Computed values

hexagonal Gd$_{2}$O$_{3}$ [P$\bar{3}$m1], +0.8% uniaxial strain along [0001] by DFT-LDA → calculated band gap 2.69 eV [measured: unstrained Gd2O3 (Ia-3): band gap 5.2 eV]
LiAuO [Fddd] by HSE06@PBE → calculated band gap 1.37 eV
HfTaC2 [C2/m], C2/m order by DFT (PBEsol) → density of states within about 0.4 eV of the Fermi level 0.263 states/eV per atom
In$_{3}$Al$_{3}$As$_{2}$Sb$_{4}$ [Cm], +2.25% uniaxial strain along [001] by DFT (PBE) → volume 31.2 Å³ per atom
CoIr$_{2}$ [P$\bar{3}$m1], +2% biaxial strain in the (0001) plane by DFT (PBEsol) → strain normal to the (0001) plane -1.004 %
CeC [Fm-3m] by SevenNet-l3i5 (machine-learned potential) (remark: without LO-TO splitting) → highest zone-center phonon frequency 292 cm⁻¹
W2SeTe3 [P-3m1], P-3m1 order with 5% unlike pairs by DFT-LDA (remark: doubtful: it includes the strain energy of another functional's geometry) → formation energy -0.16 eV per atom
tetragonal PbTiO$_{3}$ [P4mm], on the lattice of BaTiO3 by r²SCAN+rVV10 → calculated smallest direct gap 2.257 eV
ScInGaN$_{3}$ [Imm2], +2.4% biaxial strain in the (001) plane, other dimensions held by PET-OMat-S (machine-learned potential) → energy relative to the unstrained cell 14.40 meV/atom, mean in-plane stress, positive in tension 6.469 GPa
SiC [P6$_{3}$/mmc] by DFT (PBE) → density of states within about 0.2 eV of the Fermi level 0.117 states/eV per atom, energy relative to the Cm structure 72.55 meV/atom
FeNi2 [I4/mmm] by MACE-MPA-0 (machine-learned potential) → formation energy -0.05 eV per atom
YSc$_{2}$InN$_{4}$ [P4mm], at 7.5 GPa by GW (G0W0@PBE) → calculated band gap 1.12 eV
RbCuTiN$_{2}$ [P$\bar{4}$m2], -0.75% uniaxial strain along [001] by DFT-LDA → calculated band gap 0.81 eV
Ni2MnIn [Fm-3m] by DFT (PBEsol) → density of states within about 0.2 eV of the Fermi level 0.698 states/eV per atom, mean Fermi velocity 4.548 10⁵ m/s, spin polarisation near the Fermi level -35.65 %, largest spin moment on one atom 3.543 μB [measured: ordered moment 3.7 μB (for Mn, 15 K, XMCD)]
RhCu [Pm-3m] by PET-OMat-S (machine-learned potential) → bulk modulus 173 GPa
BaSrZr2O6 [Imm2], at 16 GPa by DFT (r2SCAN) (remark: doubtful) → hole mass (harmonic mean over directions) 7.110 m_e
Al3PAs2 [P3m1] by HSE06@PBE → calculated smallest direct gap 2.739 eV
Re3B [Cmcm], at 6 GPa by DFT (r2SCAN) → density of states within about 0.2 eV of the Fermi level 0.525 states/eV per atom
NaNbCl6, sheet by DFT (r2SCAN) → calculated smallest direct gap 2.622 eV
AlBNAs [R3m], on the lattice of AlBNP by DFT-LDA → density of states within about 0.2 eV of the Fermi level 0.241 states/eV per atom
PbGe [F-43m], at 4 GPa by PW91 → volume 31.2 Å³ per atom
Sr2InVO6 [Fm-3m], +2.25% shear strain between [110] and [001] by MACE-MPA-0 (machine-learned potential) → energy relative to the unstrained cell 1.239 meV/atom, shear stress 1.354 GPa
CdSnO3 [R32], -0.8% biaxial strain in the (11-20) plane by DFT (PBE) → mean electron effective mass 0.15 electron masses
HfSiC$_{2}$ [P3m1] by DFT (PBEsol) → hole mass (harmonic mean over directions) 0.772 m_e, shear modulus (Hill average) 35.03 GPa, Young's modulus (Hill average) 98.55 GPa, elastic constant C11 297.6 GPa, elastic constant C12 102.8 GPa